DFT results

monoclinic W$_5$Mo$_4$ (C2/m, #12) | DFT-r2SCAN | unit-cell edge length a 9.994 Å | lattice parameter b 3.159 Å | c lattice constant 9.487 Å | density 15.23 g cm⁻³ | mean nearest-neighbour distance 2.735 Å | conventional unit cell angle β 108.5 degrees
tetragonal LuSeF (P4/nmm, #129) | DFT-r2SCAN | E$_{form}$ -3.05 eV/atom
hexagonal TaRu$_3$ (P6$_3$/mmc, #194) | MACE-MPA-0 (machine-learned potential) | cell volume per atom 14.9 Å³ per atom
Cd5S4Se (R3m), at 2 GPa | Stillinger-Weber (force field) (remark: without LO-TO splitting) | ω$_{max}$(Γ) 388 cm^-1
alpha-cristobalite SiO2 (P41212), +3% uniaxial strain along [001], other dimensions held | HSEsol | calculated minimum direct energy gap 7.362 eV [experimental value: unstrained SiO2 (P42/mnm): optical gap 8.75 eV (single crystal, 290 K, optical absorption threshold)]
Ni3CuAl4 (P4/mmm) | DFT-r2SCAN | DOS near E$_F$ (about ±0.2 eV) 0.305 states/eV per atom
SrCu2SiTe4 (I222) | DFT-r2SCAN (remark: without LO-TO splitting) | ω$_{max}$(Γ) 348 cm^-1
zinc-blende BP, under uniaxial strain of -1% in the [110] direction | DFT-r2SCAN | strain energy per atom 1.556 meV per atom | uniaxial stress (+ tensile, − compressive) -4.148 GPa